Formula, Symmetry, Case, Method, Calculated band gap [eV], experiment
Ga2AlN3, Immm, -1% uniaxial strain along [100], PBEsol, 1.24, "Ga2AlN3 (alloy, P63mc): band gap 4.09 eV (film, photoluminescence peak)"
MoWO6, "Fm-3m, no. 225", "under biaxial strain of +3% in the (001) plane, other dimensions fixed", PW91, 0.00, -
Ga2AlAs2Bi, "I-4m2, no. 119", -, PBEsol, 0.00, -
cubic perovskite CsCaCl3, Pm-3m, -1.5% biaxial strain in the (110) plane, GW (G₀W₀@PBE), 7.94, -